Simulation summary

[PET-OMat-S (machine-learned potential)] rhombohedral Ti3In2 [#166]: minimum optical phonon frequency ω_min at the Γ point (imaginary modes negative) = 112.3 cm⁻¹
[DFT (r2SCAN)] orthorhombic RbInSe [#63], +1% uniaxial strain along [010] (remark: without LO-TO splitting): highest phonon wavenumber at q = 0 (without LO–TO splitting) = 182 cm⁻¹
[HSEsol] Na2MgHgF6 [R3]: calculated direct band gap = 4.990 eV
[optPBE-vdW] hexagonal AlS [#194], at 1.5 GPa (remark: without LO-TO splitting): highest phonon wavenumber at q = 0 (without LO–TO splitting) = 496 cm⁻¹
[SCAN+rVV10] tetragonal Ga4SiO4 [#82]: calculated band-gap energy = 1.5 eV
[DFT (PBEsol)] orthorhombic NbPtMo2Se8 [#25] (remark: doubtful: it includes the strain energy of another functional's geometry): ΔH_f = -0.5 eV per atom
[DFT (r2SCAN)] tetragonal TiRh2Al3 [#123]: calculated band-gap energy = 0.0 eV
[DFT (LDA)] tetragonal O [#136], at 1.5 GPa: V/N = 13 Å3/atom
[DFT (r2SCAN)] Au2Ag5 [C2/m]: calculated band-gap energy = 0.0 eV
[PET-OMat-S (machine-learned potential)] trigonal RbPbSbCl6 [#149]: ΔH_f = -1.4 eV per atom
[DFT (PBEsol)] tetragonal BaFe2C2 [#139], +3% biaxial strain in the (001) plane, other dimensions held: minimum optical phonon frequency ω_min at the Γ point (imaginary modes negative) = 81.19 cm⁻¹
[DFT (PBEsol)] alpha-FeSi2, -0.8% biaxial strain in the (001) plane: calculated band-gap energy = 0.0 eV; vs experimental value: unstrained FeSi2 (beta (orthorhombic), Cmce): band gap 0.81 eV (single crystal, 70 K, optical transmission)
[MACE-MPA-0 (machine-learned potential)] monoclinic CdMgZnSSe2 [#9], +1.5% uniaxial strain along [010], other dimensions held: E_strained − E_unstrained = 1.403 meV per atom, axial stress under uniaxial loading (tensile positive) = 1.159 GPa
[r2SCAN+D3(BJ)-ATM] Sr4B2O6BrCl [P3m1]: V/N = 18 Å3/atom
[PET-OMAD-S (machine-learned potential)] rhombohedral AgAl4 [#166], +2% uniaxial strain along [11-20], other dimensions held: E_strained − E_unstrained = 2.363 meV per atom, axial stress under uniaxial loading (tensile positive) = 2.260 GPa
[DFT (LDA)] Mg2PdO4 [Cmmm]: minimum optical phonon frequency ω_min at the Γ point (imaginary modes negative) = 170.2 cm⁻¹, mean electronic dielectric constant ε_∞ = 4.819, directionally averaged long-wavelength refractive index = 2.195
[SOGGA] monoclinic SnGeO4 [#14]: calculated band-gap energy = 1.0 eV
[hybrid DFT (HSE06)] cubic CaIn2S4 [#227]: calculated band-gap energy = 2.7 eV; vs experimental value: band gap 1.98 eV
[DFT (PBEsol)] orthorhombic LiSe [#64] (remark: doubtful): mean electronic dielectric constant ε_∞ = 9.506, directionally averaged long-wavelength refractive index = 3.083
[rMS-RPBEl] tetragonal Ag2CdSe4 [#88] (remark: doubtful: the cell's symmetry or starting geometry may have kept it from a lower structure): density of states within about 0.4 eV of the Fermi energy = 0.324 states/eV per atom
[DFT (r2SCAN)] SrCr2C2 [I4/mmm] (remark: without LO-TO splitting): highest phonon wavenumber at q = 0 (without LO–TO splitting) = 571 cm⁻¹
[hybrid DFT (HSE06)] tetragonal BiAlPAs [#115]: V/N = 27 Å3/atom
[DD-PBE0] hexagonal WMo2Se2Te4 [#187], -4.5% biaxial strain in the (0001) plane: calculated band-gap energy = 0.6 eV
[LAK] trigonal Cu2Pt3 [#164]: density of states within about 0.2 eV of the Fermi energy = 1.288 states/eV per atom
[hybrid DFT (HSE06)] tetragonal MgCu2GeSe4 [#121], +1.5% uniaxial strain along [001]: V/N = 23 Å3/atom
[DFT (PBEsol)] orthorhombic SiO2 [#20], +3% uniaxial strain along [001]: E_strained − E_unstrained = 1.561 meV per atom, axial stress under uniaxial loading (tensile positive) = 1.098 GPa
[PET-OMAD-S (machine-learned potential)] Cu3Au-type NbIr3, +3% uniaxial strain along [111]: minimum optical phonon frequency ω_min at the Γ point (imaginary modes negative) = 114.3 cm⁻¹
[DFT (PBEsol)] tetragonal LaCuGa6 [#123], on the lattice of LaAgGa6: calculated band-gap energy = 0.0 eV
[DFT (PBEsol)] Ga3AlN3As [Pm], +1.2% biaxial strain in the (001) plane: V/N = 14 Å3/atom
[DFT (r2SCAN)] Ca2SnSe2S [Imm2], +1.5% biaxial strain in the (001) plane: E_strained − E_unstrained = 3.768 meV per atom, ⟨σ_∥⟩ (tension positive) = 1.533 GPa
[DFT (PBEsol)] tetragonal Sr3PtO4 [#139]: V/N = 15 Å3/atom
[DFT (LDA)] tetragonal Zn3InO4 [#121]: calculated band-gap energy = 0.0 eV